formula & space group & case & expt. & method & remark & result \\
\hline
Ga$_{3}$Al$_{2}$P$_{4}$Sb & R3m & - & - & SevenNet-0 (machine-learned potential) & - & bulk elastic modulus 68 GPa \\
Li7Pt2 & P-31m & - & - & HSE06 & - & V/N 15.5 Å³/atom \\
K$_{2}$SrCd$_{2}$Te$_{4}$ & C2/m & - & - & HSE06 & - & computed smallest valence-to-conduction band gap at the same k-point 2.116 eV \\
HfRh5Ni2 & I4/mmm & - & - & r2SCAN & - & density ρ 12.32 g/cc; avg. NN distance r$_{NN}$ 2.590 Å; lattice parameter a 3.846 Å; lattice constant c 14.77 Å; avg. NN distance at the Hf site (12 neighbors) 2.751 Å \\
Hg$_{6}$Se$_{4}$TeS & C222 & - & - & Stillinger-Weber (force field) & - & lowest optical-branch frequency at the BZ center (negative for an imaginary mode) 51.67 1/cm \\
Cs2KMoBrCl5 & I4mm, No. 107 & - & - & r2SCAN & - & lattice parameter a 7.665 Å; lattice constant c 11.11 Å; density ρ 3.348 g/cc; avg. NN distance r$_{NN}$ 2.794 Å \\
BN & F-43m & +2.4% shear strain between [110] and [001] & BN (hexagonal (layered), P63/mmc): smallest direct gap = 6.42 eV (film, 300 K, photocurrent excitation spectroscopy) & LDA & - & computed smallest valence-to-conduction band gap at the same k-point 8.333 eV \\
Cs$_{2}$NpBr$_{6}$ & Fm$\bar{3}$m & - & - & MACE-MPA-0 (machine-learned potential) & not the ground state & G$_{H}$ 6.28 GPa; Young's modulus E in the Hill approximation 15.66 GPa; elastic tensor component C$_{11}$ 19.76 GPa; elastic tensor component C$_{12}$ 5.62 GPa; elastic tensor component C$_{44}$ 5.79 GPa; Hill-averaged Poisson ratio 0.247 \\
Pt3Co7 & Amm2 & - & - & PBEsol & - & DOS within ~0.2 eV of E$_{F}$ 1.111 states/eV per atom; spin polarization near E$_{F}$ -61.33 %; largest local spin magnetic moment μ$_{spin}$ 1.709 Bohr magnetons \\
SnSeTe & P21/m & - & - & HSE06+D3(BJ) & - & DOS within ~0.2 eV of E$_{F}$ 0.075 states/eV per atom \\
InSeCl7 & P1 & - & - & RS-DDH & - & computed smallest valence-to-conduction band gap at the same k-point 5.043 eV \\
hcp Al & P6$_{3}$/mmc & - & Al (phase not stated): band gap = 0 eV (a metal, no gap) & GW (G0W0 from PBEsol) & - & computed E$_{gap}$ 0.00 eV \\
Sc$_{2}$Pt$_{8}$P & P4/mmm & - & - & r2SCAN & - & DOS within ~0.4 eV of E$_{F}$ 0.370 states/eV per atom \\
BaCaSn$_{2}$O$_{6}$ & R32 & - & - & r2SCAN & - & V/N 13.5 Å³/atom \\
NiAgCu$_{2}$In$_{2}$ & P3m1 & - & - & r2SCAN & - & bulk elastic modulus 117 GPa \\
C$_{4}$H$_{10}$Br$_{2}$CuN$_{10}$ & P$\bar{1}$ & - & - & PBEsol+SOC & - & largest local spin magnetic moment μ$_{spin}$ 0.480 Bohr magnetons; maximum absolute m$_{orb}$ over all atomic sites 0.016 Bohr magnetons \\
Co4PdNi & P-6m2 & - & - & MACE-MPA-0 (machine-learned potential) & - & enthalpy of formation 0.06 eV/atom \\
ordered Ge$_{1.25}$Si$_{1.75}$C & Pm & +1% axial strain in the [001] direction & - & r2SCAN & - & V/N 15.7 Å³/atom \\
Ca$_{6}$NAsBi$_{2}$ & Fm$\bar{3}$m & - & - & PBEsol & - & computed E$_{gap}$ 0.38 eV \\
SrMnNiGe$_{2}$ & F222 & F222-type ordering & - & SOGGA & - & total magnetic moment per atom 0.64 μB/atom \\
C12H16Cl2AuN4O2 & P-1 & at p = 4 GPa & - & r2SCAN+D3(BJ) & - & longest Cl bond length in the first coordination shell 2.543 Å; volume change -15.57 % \\
Na$_{2}$CoS$_{2}$ & Ibam & - & - & PBEsol & - & longitudinal sound velocity v$_{l}$ (polycrystalline) 4.604 km s⁻¹; polycrystalline shear wave velocity 2.433 km s⁻¹; Debye temperature Θ$_{D}$ from the average sound velocity 302.1 K \\
Ru$_{7}$Rh$_{2}$Ni & P3m1 & (0001) in-plane biaxial strain of -4.5%, no out-of-plane cell relaxation & - & optB86b-vdW & - & DOS within ~0.2 eV of E$_{F}$ 0.897 states/eV per atom \\
WHfS$_{4}$ & P$\bar{6}$m2 & - & - & rev-vdW-DF2 & - & density ρ 6.881 g/cc; avg. NN distance r$_{NN}$ 2.484 Å; lattice parameter a 3.336 Å; lattice constant c 12.28 Å; avg. NN distance at the Hf site (6 neighbors) 2.514 Å \\